First-principles data

PbSe, (001) film, about 9 Å thick, with Sr for the outermost Pb by HSE06 → calculated direct band gap 1.812 eV
Fe2CoNi (P4/mmm) by EAM (force field) → volume per atom 11.4 Å^3/atom
PbCdSSe (R3m), (11-20) surface, 10.6 Å film by r2SCAN (remark: doubtful: it includes the strain energy of another functional's geometry) → surface energy γ 0.32 J/m^2
ordered MoS$_{0.5}$Se$_{1.5}$ (P2$_{1}$/m), 2D slab, 2 layers thick by SevenNet-l3i5+D3(BJ) (machine-learned potential) → cleaving energy 0.48 J/m^2
Rh2O3(II)-type indium(III) oxide by r2SCAN → volume per atom 12.4 Å^3/atom [experiment: In2O3 (R-3c): volume 12.61 Å³/atom (diffraction)]
Pt$_{3}$Se$_{4}$Te$_{2}$ (P3m1), 2D slab, 2 layers thick by LDA (remark: doubtful) → average DOS within approximately ±0.2 eV of the Fermi level 0.285 states/eV per atom
TiCrP (P-62m), (10-10) facet, 11.0 Å thick film by LDA (remark: doubtful: it includes the strain energy of another functional's geometry) → surface energy γ 3.05 J/m^2
tungsten, slab model of the (001) surface, with a thickness of about 8 Å by PBEsol → a-axis lattice constant 5.036 Å, b lattice parameter 5.036 Å, average nearest-neighbor distance 2.514 Å, thickness excluding van der Waals radii 7.228 Å
ordered Sn$_{0.5}$Si$_{0.5}$O$_{2}$ (Cmmm), (010) facet, 6.4 Å thick film by PBEsol → surface energy γ 1.06 J/m^2
GeBi$_{3}$SbTe$_{7}$ (P3m1), neutral oxygen interstitial, calculated in a cell of 36 atoms by rVV10 → calculated widest DOS gap near the Fermi level E$_{F}$ 0.411 eV, calculated gap between the highest occupied and lowest unoccupied levels 0.411 eV
HfSn$_{2}$STe$_{2}$Se$_{3}$, 2D slab by PBE (remark: doubtful: it includes the strain energy of another functional's geometry) → alloy formation energy referenced to the corresponding HfSn$_{2}$SSe$_{5}$ and HfSn$_{2}$STe$_{5}$ sheets 5.463 meV per atom
InGa$_{2}$As$_{3}$ (Cmc2$_{1}$), (010) facet, 3.5 Å thick film by PBE (remark: doubtful: it includes the strain energy of another functional's geometry) → surface energy γ 0.36 J/m^2